Calculated properties

NiAs-type nickel(II) telluride [P6_3/mmc, No. 194]; HSE06 hybrid DFT; calculated electronic band gap 0.00 eV
6H-silicon carbide; DFT (PBEsol); calculated electronic band gap 1.91 eV; vs experiment: band gap 3.0 eV (6H, 298 K)
B2 AlIr [Pm-3m, No. 221]; PW91; calculated electronic band gap 0.00 eV
Y2O2S [P-3m1], on the lattice of La2O2S; HSE06@PBE; calculated electronic band gap 3.67 eV; vs experiment: unstrained Y2O2S (P-3m1): band gap 4.6 eV
TlLuS2 [R-3m]; PBE0@PBE; calculated electronic band gap 2.40 eV
ScPt2Ga [Fm-3m]; DFT-LDA; calculated electronic band gap 0.00 eV
TaRhAl2 [P4/mmm], on the lattice of TaRhCo2; DFT (PBEsol); calculated electronic band gap 0.00 eV
InScYN3 [P3m1, No. 156]; PBE0; calculated electronic band gap 2.96 eV
GaBP2 [P3m1, No. 156], +3% biaxial strain in the (0001) plane; PBEsol+D3; calculated electronic band gap 0.44 eV
cubic sodium sulfide, +2% biaxial strain in the (001) plane; GW (G0W0 from PBE); calculated electronic band gap 4.06 eV
beryllium carbide (Be2C) [Fm-3m, No. 225], -1.5% biaxial strain in the (001) plane; DFT-LDA; calculated electronic band gap 1.09 eV
ordered Cd0.5Zn0.5Se [P3m1, No. 156], on the lattice of MgZnSe2; SCAN; calculated electronic band gap 1.31 eV; vs experiment: unstrained Cd0.5Zn0.5Se (alloy, F-43m): band gap 2.1 eV (experimental value quoted from Adachi's 2009 compilation)
ordered Mg0.5Zn0.5O [R-3m, No. 166]; HSE06@PBE; calculated electronic band gap 4.47 eV; vs experiment: Mg0.5Zn0.5O (alloy): band gap 4.5 eV (film, metastable solid solution)
ordered Sc0.5Al0.5N [P-4m2, No. 115], +2% biaxial strain in the (001) plane, other dimensions held; HSE03; calculated electronic band gap 3.19 eV
Cs4H3F [Pm-3m, No. 221]; WC; calculated electronic band gap 2.05 eV
ordered In0.5Al0.5P [P-4m2, No. 115]; HSE06@PBE; calculated electronic band gap 2.26 eV; vs experiment: In0.5Al0.5P (alloy, F-43m): smallest direct gap 2.61 eV (film, 6e+17 carriers per cm³, p-type cladding layer in laser structure, photoreflectance)
Rb [I4/mmm]; PBEsol+D3(BJ); calculated electronic band gap 0.00 eV; vs experiment: Rb (Im-3m): band gap 0 eV (a metal, no gap)
rock-salt MgS [Fm-3m]; HSE06@PBE; calculated electronic band gap 3.90 eV
L21 InCu2Sc; DFT (PBEsol); calculated electronic band gap 0.00 eV
rock-salt SrSe [Fm-3m], at 2 GPa; DFT (PBE); calculated electronic band gap 2.18 eV; vs experiment: SrSe (NaCl type, Fm-3m) at ambient pressure: optical gap 3.73 eV (300 K, absorption edge)
NaNCO [R3m, No. 160], +1% biaxial strain in the (11-20) plane; AM05; calculated electronic band gap 4.53 eV
zinc-blende ZnS, +1.6% biaxial strain in the (001) plane; DFT (PBEsol); calculated electronic band gap 1.96 eV; vs experiment: unstrained ZnS (zincblende, F-43m): band gap 3.54 eV (300 K, direct)
HfZr2TiN4 [I-4m2]; r2SCAN meta-GGA; calculated electronic band gap 0.00 eV
zinc-blende indium arsenide, at 3 GPa; HSE06 hybrid DFT; calculated electronic band gap 0.50 eV; vs experiment: InAs (F-43m) at ambient pressure: band gap 0.41 eV (12 K, photoluminescence)
AuScGe [P6_3mc, No. 186], -3% biaxial strain in the (0001) plane; AM05; calculated electronic band gap 0.00 eV
rock-salt sodium fluoride, -1% uniaxial strain along [110]; DFT (PBEsol); calculated electronic band gap 6.19 eV; vs experiment: unstrained NaF (Fm-3m): band gap 11.5 eV (approximate value)
cubic cadmium telluride, -1% uniaxial strain along [111]; GW (G0W0 from PBE); calculated electronic band gap 1.35 eV; vs experiment: unstrained CdTe (F-43m): band gap 1.45 eV (298 K)
MgSrSi [P-6m2, No. 187], on the lattice of SrAlSi; r2SCAN meta-GGA; calculated electronic band gap 0.00 eV
ruthenium aluminide (RuAl) [P-6m2, No. 187], on the lattice of RuCu; DFT (PBEsol); calculated electronic band gap 0.00 eV; vs experiment: unstrained RuAl (Pm-3m): band gap 0 eV (metallic, no gap)
HfSiC2 [P3m1, No. 156], -0.8% biaxial strain in the (0001) plane; HSE06@PBE; calculated electronic band gap 1.77 eV
diamond cubic Si [Fd-3m]; HSE06@PBE; calculated electronic band gap 1.13 eV; vs experiment: band gap 1.11 eV (diamond, 298 K)
NaCl-type barium telluride, +1% biaxial strain in the (001) plane; HSEsol; calculated electronic band gap 2.21 eV